{"formula": "Cu", "case": "under uniaxial strain of +2% in the [111] direction", "xc": "PET-OMat-S (machine-learned potential)", "energy relative to the unstrained cell [meV/atom]": 2.765, "uniaxial stress, positive in tension [GPa]": 3.699}
{"formula": "monoclinic ordered Hf0.25Ti0.75O2", "sg": "#3", "case": "(001) biaxial strain, ε = +1%", "xc": "DFT (PBEsol)", "volume [Å³ per atom]": 10.7}
{"formula": "tetragonal tantalum phosphide (TaP)", "sg": "#109", "case": "under uniaxial strain of -3% in the [100] direction", "xc": "r2SCAN meta-GGA", "volume [Å³ per atom]": 15.6}
{"formula": "NbW2MoS8", "sg": "Pmm2", "case": "-2% biaxial strain in the (010) plane", "xc": "GFN1-xTB (tight binding)", "volume [Å³ per atom]": 16.4}
{"formula": "ScAlO3", "sg": "R3c", "xc": "r2SCAN+rVV10", "remark": "doubtful: it includes the strain energy of another functional's geometry", "formation energy [eV per atom]": -3.64}
{"formula": "8H-ZnS", "sg": "P63mc", "case": "+1.5% uniaxial strain along [0001]", "experimental value": "unstrained ZnS (8-layer polytype, P63mc): volume 19.71 Å³/atom (diffraction)", "xc": "Stillinger-Weber (force field)", "volume [Å³ per atom]": 19.8}
{"formula": "cubic tantalum carbide (Ta2C)", "sg": "#227", "experimental value": "Ta2C (α, hexagonal, P-3m1): formation enthalpy -197.6 kJ/mol (298 K)", "xc": "r2SCAN meta-GGA", "formation energy [eV per atom]": -0.54}
{"formula": "hexagonal tin selenide (SnSe2)", "sg": "#194", "xc": "optB88-vdW", "density of states within about 0.2 eV of the Fermi level [states/eV per atom]": 0.478, "energy relative to the octahedral (1T) structure [meV/atom]": 195.6}
{"formula": "orthorhombic rubidium carbide (RbC8)", "sg": "#70", "case": "under uniaxial strain of +2.4% in the [010] direction", "xc": "revPBE+D3(BJ)", "remark": "doubtful", "density of states within about 0.4 eV of the Fermi level [states/eV per atom]": 0.187}
{"formula": "monoclinic Ba4Cu2O3Se3", "sg": "#8", "xc": "DFT (PBE)", "mean electron effective mass [electron masses]": 0.61}
{"formula": "klockmannite CuSe", "sg": "P63/mmc", "experimental value": "volume 19.31 Å³/atom (diffraction)", "xc": "PBE+D3(BJ)", "volume [Å³ per atom]": 19.7}
{"formula": "monoclinic indium gallium nitride (InGa5N6)", "sg": "#8", "case": "(001) biaxial strain, ε = -0.5%", "xc": "DFT-LDA", "calculated smallest direct gap [eV]": 1.344}
{"formula": "TaSiC2", "sg": "P63mc", "case": "+3.6% biaxial strain in the (0001) plane", "xc": "DFT (PBEsol)", "density of states within about 0.2 eV of the Fermi level [states/eV per atom]": 0.337, "mean in-plane stress, positive in tension [GPa]": 13.06}
{"formula": "rhombohedral ordered Ta0.4Nb0.6C", "sg": "#166", "case": "lattice parameters set to Ta2Nb3N5 values", "xc": "r2SCAN meta-GGA", "mean distance to the nearest neighbour [Å]": 2.200, "mean distance from the C site to its 6 nearest neighbours [Å]": 2.206}
{"formula": "Ti3VO8", "sg": "Cmmm", "case": "+2.4% biaxial strain in the (001) plane, other dimensions held", "xc": "TPSS", "largest spin moment on one atom [μB]": 0.867}
{"formula": "cubic CsRbSbTlCl6", "sg": "#216", "xc": "DFT (PBEsol)", "density [g/cm³]": 3.647, "mean distance to the nearest neighbour [Å]": 2.920, "lattice constant a [Å]": 11.13, "mean distance from the Sb site to its 6 nearest neighbours [Å]": 2.626}